Simulation summary

r²SCAN run on InGaAs₂ (No. 8), ordered Cm structure with 61% unlike-atom pairs finished: formation energy from the elements = -0.41 eV/atom
PBEsol run on CuCdO₂ (No. 129) finished: average DOS within approximately ±0.4 eV of the Fermi level = 0.422 states/eV per atom
PBE run on HfSnSeS₃, two-dimensional structure finished: ionization potential (IP) = 6.44 eV
PBE run on GaAl3N4 (Pm), -1% uniaxial strain along [100] finished: CBM effective mass = 0.27 mₑ
r²SCAN run on Na₄MoWO₈ (No. 216), +2.4% uniaxial deformation along [110] (remark: doubtful) finished: CBM effective mass = 7.98 mₑ
PET-OMat-S (machine-learned potential) run on In₅PAs₄ (No. 8), -1.5% isotropic strain within the (001) plane finished: energy relative to the unstrained structure = 3.592 meV per atom, average in-plane stress (tensile positive) = -1.335 GPa
PBEsol run on CsLuCl4 (R-3m) finished: elastic stiffness constant C33 = 39.36 GPa, elastic stiffness constant C44 = 17.47 GPa
GW (G0W0 from PBE) run on InGa₃N₄ (No. 156) finished: theoretical band gap Eg = 1.43 eV [measured: In0.25Ga0.75N (alloy, wurtzite, P63mc): band gap 2.71 eV (film, spectroscopic ellipsometry)]